First-principles data

tetragonal NbAuZn (I4mm)
functional: r²SCAN
hyperbolic spectral bandwidth Δ(ħω): 0.00 eV
average imaginary part of the interband relative permittivity (800–2500 nm): 40

orthorhombic Rb2CoFeS4 (Fddd)
functional: r2SCAN+rVV10
μ_Co: -2.12 μB
μ_Fe: 3.15 μB

cubic Cs2CdFe(CN)6 (Fm-3m)
functional: r²SCAN
formation energy: -0.2 eV/atom

La2Ir3AgSn4 (P-4m2)
functional: r²SCAN
formation energy: -0.6 eV/atom

tetragonal Ti2InGa (P4/mmm)
functional: r²SCAN
average net Bader charge per Ti atom: 0.89 e
average net Bader charge per In atom: -0.83 e
average net Bader charge per Ga atom: -0.95 e

tetragonal CaPd4Ga8 (I4/mmm)
functional: r²SCAN
bulk modulus B0: 110 GPa

trigonal KPuF6 (P-31c)
functional: r2SCAN+U
magnetic moment: 0.4 Bohr magnetons per atom

RbKNpO4 (I4mm)
functional: r2SCAN+U
formation energy: -2.7 eV/atom

BaMgSi (Pnma)
functional: r²SCAN
mean atomic volume: 28 Å^3/atom
measured: BaMgSi (P4/nmm): volume = 27.88 Å³/atom (diffraction)

RbCuBr2F (P21/m)
functional: r2SCAN+rVV10
formation energy: -1.5 eV/atom

NaTl4Br5 (Immm)
functional: HSE
calculated band gap: 2.7 eV

tetragonal La12Fe3In2 (I4/mmm)
functional: r²SCAN
average net Bader charge per La atom: 0.68 e
average net Bader charge per Fe atom: -1.47 e
average net Bader charge per In atom: -1.86 e

trigonal Hf3TiZn8 (P3m1)
functional: r²SCAN
mean Bader atomic volume of hafnium: 16.6 Å3
mean Bader atomic volume of titanium: 13.3 Å3
mean Bader atomic volume of zinc: 15.8 Å3

tetragonal HfZr2TiCu2 (P4mm)
functional: r²SCAN
Ti–Cu nearest-neighbor distance: 2.64 Å
Hf–Cu nearest-neighbor distance: 2.79 Å
Zr–Cu nearest-neighbor distance: 2.88 Å

C4H4O4Br2 (C2/c)
functional: r2SCAN+rVV10
formation energy: -0.7 eV/atom

Zr3RhPd2Al3 (P-62m)
functional: r²SCAN
absorption cross section per unit volume of a small sphere in water from 400 to 700 nm: 15 μm²/μm³
absorption cross section per unit volume of a small sphere in water from 700 to 1350 nm: 4.3 μm²/μm³